At the r²SCAN level, Nb2V2C3 in R3m shows a lattice constant a of 3.059 Å and a lattice constant c of 28.92 Å.
According to r²SCAN, In4Ag5 in P-1, #2 has a lattice constant a of 4.319 Å, a lattice constant b of 5.034 Å and a lattice constant c of 9.302 Å.
At the r²SCAN level, Mo substituting for Ti in β-Ti3Au in Pm-3n (1 in 24) shows a lattice constant a of 5.079 Å, a mean distance from the doped site to its 14 nearest neighbours of 2.942 Å and a change in volume per atom of -0.300 %.
At the r²SCAN level, Lu2Si2O7 in C2/m shows a lattice constant a of 6.769 Å, a lattice constant b of 8.855 Å, a lattice constant c of 4.734 Å, a density of 6.201 g/cm³, a mean distance to the nearest neighbour of 1.734 Å and a β of the conventional cell of 102.0 °. As measured, it has a = 6.762, b = 8.835, c = 4.711 Å (293 K, X-ray diffraction, on the paper's own axes) and a density of 6.02 g/cm³ (type C (monoclinic), powder, 293 K, pycnometer).
At the GGA-PBEsol level, Ag2Au8Cr in P-1, #2 (remark: not the ground state) shows a lattice constant a of 4.956 Å, a lattice constant b of 4.977 Å, a lattice constant c of 7.599 Å, a density of 16.65 g/cm³, a mean distance to the nearest neighbour of 2.824 Å and a shortest distance between two atoms of 2.795 Å.
According to r²SCAN, NiCo3Fe3 in I4mm, #107 has a lattice constant a of 2.481 Å, a lattice constant c of 25.53 Å, a density of 8.517 g/cm³, a mean distance to the nearest neighbour of 2.472 Å and a shortest distance between two atoms of 2.458 Å.
According to r²SCAN, Pt(Pd) in PdYGe2 in C2/m, #12 (1 in 8) (remark: doubtful: the cells may differ in a second way, such as a distortion that only some of them made, so their differences needn't come from the stated change) has a lattice constant a of 16.91 Å, a lattice constant b of 8.729 Å, a lattice constant c of 4.322 Å and a change in volume per atom of -0.131 %.
According to r2SCAN+rVV10, TiZrSe4 in P2/m, #10 has a lattice constant a of 6.113 Å, a lattice constant b of 3.673 Å and a lattice constant c of 6.369 Å.